DFT results

| compound | symmetry | functional | remark | result | experiment |
|---|---|---|---|---|---|
| beta-SeCl4 | - | BLYP | it relaxed far from the starting structure | cell volume per atom 117 A^3/atom | volume 27.18 Å³/atom (diffraction) |
| CsCl-type TmCd | Pm-3m | revPBE | - | polycrystalline shear modulus G 27.3 GPa; E_iso 70.4 GPa; polycrystalline Poisson's ratio ν 0.291; single-crystal elastic constant C11 74.4 GPa; single-crystal elastic constant C12 47.2 GPa; single-crystal elastic constant C13 47.2 GPa | - |